Simulation summary

1. SnGe7C4 (space group P3m1): r2SCAN meta-GGA lowest optical phonon at the zone centre (negative if imaginary) 45.33 cm⁻¹
2. TiTa$_{2}$W (space group P4/mmm, no. 123): r2SCAN meta-GGA lowest optical phonon at the zone centre (negative if imaginary) 89.97 cm⁻¹
3. KAgC$_{2}$ (space group P4/mmm, no. 123), biaxially strained by -2.25% in the (110) plane, cell otherwise fixed: DFT (PBEsol) lowest optical phonon at the zone centre (negative if imaginary) 63.95 cm⁻¹
4. Sn$_{2}$CGe (space group P6$_{3}$mc, no. 186), (10$\bar{1}$0) plane strained biaxially by -3.6%: PET-OMat-S (machine-learned potential) lowest optical phonon at the zone centre (negative if imaginary) 20.65 cm⁻¹
5. In2Si (space group C2/m): DFT (PBEsol) lowest optical phonon at the zone centre (negative if imaginary) 18.52 cm⁻¹
6. SnSb$_{2}$Te$_{4}$ (space group R$\bar{3}$m, no. 166), (0001) plane strained biaxially by -1.2%: rVV10 lowest optical phonon at the zone centre (negative if imaginary) 33.01 cm⁻¹
7. Ag$_{2}$CdSiSe$_{3}$Te (space group Cm, no. 8), biaxially strained by +3% in the (100) plane, cell otherwise fixed: PET-OMAD-S (machine-learned potential) lowest optical phonon at the zone centre (negative if imaginary) 36.74 cm⁻¹
8. ordered Cs$_{0.5}$Li$_{0.5}$AuF$_{4}$ (space group Imm2, no. 44): DFT (PBEsol) lowest optical phonon at the zone centre (negative if imaginary) -201.4 cm⁻¹, mean electronic relative permittivity 2.425, long-wavelength refractive index (mean over directions) 1.557
9. L12 VPd$_{3}$, uniaxially strained by +0.75% along [111]: DFT (PBEsol) (remark: not the ground state) lowest optical phonon at the zone centre (negative if imaginary) 138.3 cm⁻¹
10. Ag$_{2}$MnPbTe$_{4}$ (space group I$\bar{4}$2m, no. 121), keeping the Ag$_{2}$HgPbTe$_{4}$ lattice: r2SCAN meta-GGA lowest optical phonon at the zone centre (negative if imaginary) 35.64 cm⁻¹
11. LaFeAl$_{4}$Ge$_{2}$ (space group R$\bar{3}$m, no. 166): DFT (PBEsol) lowest optical phonon at the zone centre (negative if imaginary) 88.77 cm⁻¹
12. RbInSe (space group Cmcm, no. 63), uniaxially strained by +2% along [010]: DFT (PBEsol) lowest optical phonon at the zone centre (negative if imaginary) 42.75 cm⁻¹
13. RuIn$_{3}$ (space group P4$_{2}$/mnm, no. 136), (110) plane strained biaxially by -1.2%: r2SCAN meta-GGA lowest optical phonon at the zone centre (negative if imaginary) 49.87 cm⁻¹, mean lattice thermal conductivity at 300 K 4.093 W/(m K), lattice thermal conductivity across the c axis at 300 K 4.329 W/(m K), lattice thermal conductivity along the c axis at 300 K 3.621 W/(m K), mean lattice thermal conductivity at 300 K with a single isotope of each element 4.109 W/(m K) [observed: unstrained RuIn3 (P42/mnm): thermal conductivity 2 W/(m K) (polycrystal, 290 K, steady state); unstrained RuIn3 (P42/mnm): thermal conductivity 5.5 W/(m K) (300 K, less the electrons' part, lattice part)]
14. 3R-molybdenum diselenide (space group R3m, no. 160), uniaxially strained by -1% along [11$\bar{2}$0]: DFT-LDA lowest optical phonon at the zone centre (negative if imaginary) 168.5 cm⁻¹
15. LaPdAs (space group I4$_{1}$md, no. 109): DFT (PBEsol) lowest optical phonon at the zone centre (negative if imaginary) 46.19 cm⁻¹
16. MnAu$_{2}$Ga (space group Fm$\bar{3}$m, no. 225), uniaxially strained by +2.4% along [110]: HSE06 hybrid DFT lowest optical phonon at the zone centre (negative if imaginary) 65.28 cm⁻¹
17. MgCd3S4 (space group C2/m): DFT (PBEsol) lowest optical phonon at the zone centre (negative if imaginary) 72.15 cm⁻¹
18. CaPdTe (space group I4$_{1}$md, no. 109): r2SCAN meta-GGA lowest optical phonon at the zone centre (negative if imaginary) 34.40 cm⁻¹
19. CaInVF6 (space group P312), -0.75% uniaxial strain along [0001]: HSE06 hybrid DFT lowest optical phonon at the zone centre (negative if imaginary) 50.25 cm⁻¹
20. MgV$_{2}$Se$_{4}$ (space group C2/m, no. 12): SevenNet-l3i5 (machine-learned potential) lowest optical phonon at the zone centre (negative if imaginary) 84.70 cm⁻¹
21. Ba4BiAsO8 (space group Cmmm), -0.75% uniaxial strain along [100]: MACE-MPA-0 (machine-learned potential) lowest optical phonon at the zone centre (negative if imaginary) -50.00 cm⁻¹
22. chalcostibite-type copper antimony diselenide: r2SCAN meta-GGA lowest optical phonon at the zone centre (negative if imaginary) 25.21 cm⁻¹
23. PbCdSn$_{2}$Se$_{4}$ (space group Pmmm, no. 47): MACE-MPA-0 (machine-learned potential) lowest optical phonon at the zone centre (negative if imaginary) -35.06 cm⁻¹
24. HgBe$_{3}$S$_{3}$Se (space group R3m, no. 160), uniaxially strained by -2% along [11$\bar{2}$0]: r2SCAN meta-GGA lowest optical phonon at the zone centre (negative if imaginary) 35.51 cm⁻¹, mean electronic relative permittivity 5.977, long-wavelength refractive index (mean over directions) 2.445